Calculated properties

CdGa2S4 (cadmium gallium sulfide) in Fd-3m, +2.4% uniaxial strain along [001] / AM05 (remark: doubtful) / hole effective mass (harmonic mean over directions) 0.699 m_0; vs lab value: unstrained CdGa2S4 (I-4): hole mass 0.59 m_e (single crystal, 10 K, analysis of measured exciton spectra)
AuSbO2 in P4mm / GGA-PBE (remark: without LO-TO splitting) / highest-frequency Γ mode without LO–TO splitting 431 1/cm